the Ta₆Mo (201) surface (C2/m) was studied in r²SCAN+rVV10, where its surface energy equals 3.12 J/m².

Within r2SCAN, the YHgIn (10-11) surface (P-62m) is found to have a work function of 3.87 eV.

ordered ScIn₀.₇₅Al₀.₂₅ (Im-3m) was studied in r2SCAN, where its volume equals 21.6 Å³ per atom.

Y₁₇Zr₆TiO₃₆ (P1) was studied in HSE06, where its calculated band gap equals 1.40 eV.

The (110) surface of Ba2FeNbO6 (Fm-3m) was studied in r2SCAN (remark: may be polar), where its surface energy equals 2.55 J/m².

ordered AgGa₀.₅Al₀.₅S₂ (I-4) was studied in r2SCAN, where its density equals 4.28 g/cm³, its energy above competing phases equals 1 meV/atom and its cohesive energy equals 3.77 eV/atom.

Within HSEsol, In15RhTe8S16 (Cm) (no spin) is found to have a calculated band gap of 1.57 eV.

Within r2SCAN, a neutral Se vacancy defect (Vac_{Se}) in Bi₃AuSe₂ (P-3m1) (μ_Se at the Se-rich limit) is found to have a formation energy of 1.15 eV.

Within HSE06, Bi3InSn2Se8 (C2/m) is found to have a calculated band gap of 0.65 eV.

Within r²SCAN+rVV10, Nb₂Te₃ (P2₁/m) is found to have a volume of 24.6 Å³ per atom.

the PdAs₂O₆ (10-12) surface (P-31m) was studied in r2SCAN, where its adsorption energy of H by r2SCAN equals -0.514 eV.

Within r2SCAN, Ti₅Co₂Zn₄ (I4/mmm) (remark: the magnetic order is undecided) is found to have a magnetic moment of 0.00 μB per atom.

Sc4Pb2C (I4/mmm) was studied in r2SCAN, where its volume equals 21.6 Å³ per atom.

Within r²SCAN+rVV10, Zn₂AlO₂N (Pca2₁) is found to have a volume of 11.2 Å³ per atom.

Pt₅ZnAl₂ (Cmmm) was studied in r2SCAN, where its volume equals 14.5 Å³ per atom.

Cu₂MgSiSeS₃ (Cm) was studied in r²SCAN+rVV10, where its magnetic moment equals 0.00 μB per atom.

Within r²SCAN+D4, Cu (Fm-3m) is found to have a bulk modulus of 172 GPa. Experimentally, it has a bulk modulus of 135.3 GPa (single crystal, from literature single-crystal elastic constants).

Within HSE06, NdAsO₄ (P2₁/c) (remark: 4f levels left out) is found to have a calculated least direct gap of 6.30 eV.

KCuTiTe₃ (Cmcm) was studied in r²SCAN+rVV10, where its largest atomic moment equals 0.22 μB, its magnetisation equals 0.00 T, its size of the spin polarisation at Fermi level equals 0.00 % and its lead of parallel spins over the best other order equals -4 meV per magnetic atom.

the AgCuZnSnSe₄ (213) surface (I-4) was studied in r2SCAN (remark: may be polar), where its surface energy equals 0.43 J/m².

The (10-10) surface of Nb5Si3B (P63/mcm) was studied in r2SCAN, where its work function equals 4.63 eV.

Within r²SCAN+rVV10, In₂GeTe (P-4m2) is found to have a density of 5.55 g/cm³, an energy above competing phases of 18 meV/atom and a cohesive energy of 3.17 eV/atom.

the ordered Hf₀.₂₅Ti₀.₇₅ (0001) surface (P6₃/mmc) was studied in r2SCAN, where its surface energy equals 2.11 J/m².

Within r2SCAN, the Pd₅Sn₂ (120) surface (Ibam) is found to have a work function of 4.69 eV.

Within r2SCAN, the alpha-ThSi2-type LaSi₂ (112) surface (slab: large) is found to have an adsorption energy of H by r2SCAN of -0.026 eV, an adsorption energy of CO by r2SCAN of -0.61 eV and an adsorption energy of H less that of CO by r2SCAN of 0.58 eV.

The (0001) surface of Li3ScO3 (R-3) was studied in r²SCAN+rVV10, where its semilocal electron affinity equals -0.99 eV and its semilocal ionisation energy equals 4.25 eV.

the Cu₃Au₄In (001) surface (I4/mmm) was studied in r2SCAN, where its work function equals 4.32 eV.

Within r²SCAN+rVV10, RbYSe₂ (R-3m) is found to have a density of 4.58 g/cm³ and a cohesive energy of 4.69 eV/atom.

Within r²SCANh, Mg₁₄FeSnSi₈O₃₂ (P-1) (remark: the magnetic order is undecided) is found to have a largest atomic moment of 3.49 μB and a magnetisation of 0.08 T.

TiCu3 (Pmmn) was studied in r2SCAN, where its bulk modulus equals 159 GPa.

Within r²SCAN+rVV10, the ordered BeTe₀.₅Se₀.₅ (102) surface (I-42d) is found to have a surface energy of 0.62 J/m².

Within HSE06, Sn₇Ge₁₆RuO₄₈ (P1) is found to have a calculated band gap of 2.41 eV.